DFT results

Compound, Symmetry, System, Functional, Volume [Å³ per atom], expt.
ordered Ba0.5Sr0.5ZrO3, Imm2, +2% axial strain in the [100] direction, PET-MAD-S 1.6 (machine-learned potential), 15, -
C10CdMn2O10, P-1, -, r2SCAN+rVV10, 14, -
Mo2TiS6, P-31m, -, rev-vdW-DF2, 18, -
NpF3, P63/m, -, PET-OMat-S+D3(BJ) (machine-learned potential), 16, -
Nb2Mo5, R-3m, -, r2SCAN, 16, -
ordered CaTe0.5Se0.5, P4/mmm, -, r2SCAN, 27, -
PbCdSnTe3, P3m1, (0001) in-plane biaxial strain of +3.6%, PET-OMat-S (machine-learned potential), 33, -
Mg6STeSe4, C2/m, -, PET-MAD-S 1.6 (machine-learned potential), 21, -
Rh6CoCuGa8, I4/mmm, -, MACE-MPA-0 (machine-learned potential), 14, -
V8CrW3, C2/m, -, MACE-MPA-0 (machine-learned potential), 14, -
W3Cr3C2N4, P3m1, -, MACE-MPA-0 (machine-learned potential), 9, -
Ru2Ni, C2/m, -, r2SCAN, 13, -
InTe-I, -, -, r2SCAN, 33, InTe (Fm-3m): volume = 29.22 Å³/atom (diffraction)
Zr2Ti2MoC4, Cm, (001) in-plane biaxial strain of -3%, PBEsol, 12, -
Cr6FeCoB4, Amm2, (001) in-plane biaxial strain of -0.8%, r2SCAN, 9, -
C21H12OS2, P2/c, -, HSE06+D3(BJ), 10, "volume = 10.89 Å³/atom (293 K, diffraction)"